First-principles data

HfZrTaN3 (C2/c, #15)
functional: PET-OMAD-S (machine-learned potential)
highest zone-centre vibration of the computed cell: 572.7 cm⁻¹

In4GaAs3Sb2 (R3m), +0.5% biaxial strain in the (11-20) plane
functional: DFT-PBEsol
lowest optical phonon at the zone centre (negative if imaginary): 25.92 cm⁻¹

BaSr2As2 (P-3m1)
functional: DFT-HSE06
remark: doubtful
hole mass (harmonic mean over directions): 0.709 m_e

ordered PtS0.5Se0.5 (P-4m2, #115), uniaxial strain ε = -3% along [110]
functional: PET-OMAD-S (machine-learned potential)
remark: without LO-TO splitting
highest zone-center phonon frequency: 419 cm-1

RbLiCd3O4 (Cm, #8)
functional: DFT-HSE06
shortest distance from Li to its first shell of neighbours: 1.970 Å
longest distance from Li to its first shell of neighbours: 2.118 Å

HfPd6Cd (P4/mmm, #123)
functional: AM05
volume: 15.5 Å³/atom

MgSe2 (R-3m, #166), biaxial ε_∥ = +2.4%, (0001) plane
functional: DFT (LDA)
volume: 25.4 Å³/atom

Ni2CuAl3 (P-3m1, #164)
functional: DFT-r2SCAN
density of states within about 0.2 eV of the Fermi level: 0.247 states/eV per atom
shear modulus (Hill average): 82.34 GPa
Young's modulus (Hill average): 211.7 GPa
elastic constant C11: 306.1 GPa
elastic constant C12: 113.3 GPa
elastic constant C13: 77.13 GPa

NaLiAu2F8 (C2/m, #12), biaxial ε_∥ = +2.4%, (001) plane
functional: PBE0
calculated smallest direct gap: 5.377 eV
energy relative to the unstrained cell: 3.157 meV/atom
mean in-plane stress, positive in tension: 1.345 GPa

CdZn3Se3Te (Cm)
functional: MACE-MPA-0 (machine-learned potential)
volume: 26.8 Å³/atom

MgY3C (Pm-3m, #221), uniaxial strain ε = +1% along [110]
functional: DFT-PBEsol
lowest optical phonon at the zone centre (negative if imaginary): 101.0 cm⁻¹

tetradymite-type Bi2Se2Te, shear strain of +3.6% between the [1-100] and [11-20] directions
functional: DD-r2SCANH
calculated smallest direct gap: 1.133 eV
experimental value: unstrained Bi2Se2Te (alloy, R-3m): band gap 0.25 eV (ARPES at 10-80 K)

Au (Fm-3m, #225)
functional: vdW-DF2
volume: 20.7 Å³/atom
experimental value: volume 16.88 Å³/atom (293 K, diffraction)

K2GaBC2 (C2/m)
functional: AM05
remark: doubtful: it includes the strain energy of another functional's geometry
formation energy: 0.48 eV/atom

RuIn3 (P4_2/mnm, #136)
functional: DFT-PBEsol
volume: 22.0 Å³/atom

CoPtF6 (R-3, #148), pressurized to 3 GPa
functional: HISS
volume: 12.0 Å³/atom
experimental value: CoPtF6 (R-3) at ambient pressure: volume 12.46 Å³/atom (diffraction)

LaMgPd2Zn (I-4m2, #119)
functional: PET-MAD-S 1.6 (machine-learned potential)
remark: without LO-TO splitting
highest zone-center phonon frequency: 260 cm-1

Cd3SnS3Te (R3m, #160), in the Cd3ZnS3Te lattice
functional: GW (G0W0 from r2SCAN)
calculated band gap: 1.56 eV

Al4AsSbBi2 (P2/m, #10)
functional: DFT-PBEsol
formation energy: 0.04 eV/atom

In2Ga3AlAs6 (P-4m2, #115)
functional: DFT-PBEsol
formation energy: -0.27 eV/atom

PtSe (P42/mmc)
functional: optB88-vdW
volume: 22.5 Å³/atom

Hf3MoN (Pm-3m, #221)
functional: DFT-HSE06
calculated band gap: 0.00 eV

CsAgZnTe2 (I-4m2)
functional: DFT-HSE06
calculated smallest direct gap: 1.541 eV

Mg6GeO8 (Fm-3m), at 12 GPa
functional: DFT-HSE06
calculated band gap: 6.70 eV

ordered PtSi0.75Ge1.25 (P-43m, #215)
functional: SevenNet-l3i5 (machine-learned potential)
bulk modulus: 124 GPa

CaNiF6 (R-3, #148), uniaxial strain ε = +4.5% along [1-100]
functional: DFT-PBEsol
energy relative to the unstrained cell: 1.711 meV/atom
uniaxial stress, positive in tension: 0.937 GPa

Na2AsInTe4 (P2/m, #10)
functional: DFT-r2SCAN
mean distance from the As site to its 6 nearest neighbours: 2.933 Å

LaAu5 (P6/mmm, #191)
functional: DFT (LDA)
volume: 19.9 Å³/atom

ordered Hf0.5Ti1.5Pd (P4mm, #99)
functional: DFT (LDA)
density of states within about 0.2 eV of the Fermi level: 0.644 states/eV per atom

CdMgSSe (R3m), +1.5% biaxial strain in the (0001) plane
functional: DFT-PBEsol
remark: doubtful
mean electronic relative permittivity: 5.674
long-wavelength refractive index (mean over directions): 2.382

L12 Pt3Sn (Pm-3m), +1% biaxial strain in the (111) plane
functional: DFT-HSE06
density of states within about 0.2 eV of the Fermi level: 0.234 states/eV per atom
mean Fermi velocity: 3.541 10⁵ m/s
energy relative to the unstrained cell: 3.060 meV/atom
mean in-plane stress, positive in tension: 3.015 GPa

RuIrGe2 (Pmc2_1, #26)
functional: DFT-r2SCAN
formation energy: -0.28 eV/atom